Benchmark for SrC2O4·H2O (P-1)

Volume
- calculated, DFT-r2SCAN: 12.26 Å³/atom
- lab: 12.10 Å³/atom (300 K, diffraction)